First-principles data

r²SCAN run on BiBa2NaRb2I4 (P2/m, monoclinic) finished: enthalpy of formation = -1.60 eV/atom
r²SCAN run on OsWB4 (P-6m2, hexagonal) finished: calculated density = 12.50 g/cc, crystal binding energy relative to isolated atoms = 7.11 eV/atom, density of states at the Fermi energy = 0.29 per eV per atom
HSE run on In2CuLiSe4 (I-4, tetragonal) finished: theoretical band gap = 1.57 eV; vs measured: In2CuLiSe4 (alloy, I-42d): band gap = 1.5 eV
r²SCAN run on Re4BeCu2O16 (I4_122, tetragonal) finished: theoretical lowest direct bandgap = 1.91 eV
GGA-PBE run on BaB2O3F2 (P2_1, monoclinic) finished: net magnetization = 0.00 μ_B/atom
r²SCAN run on AgP3H6 (I2_12_12_1, orthorhombic) finished: calculated density = 2.03 g/cc, decomposition energy (negative if stable) = 34 meV/atom, crystal binding energy relative to isolated atoms = 2.70 eV/atom
r2SCAN+D4 run on pavonite (Bi3AgS5) finished: enthalpy of formation = -0.40 eV/atom; vs measured: formation enthalpy = -323.4 kJ/mol (298 K, EMF)
r²SCAN run on KRuO4 (I41/a) finished: calculated density = 3.37 g/cc, decomposition energy (negative if stable) = -24 meV/atom, crystal binding energy relative to isolated atoms = 4.31 eV/atom; vs measured: density = 3.32 g/cm³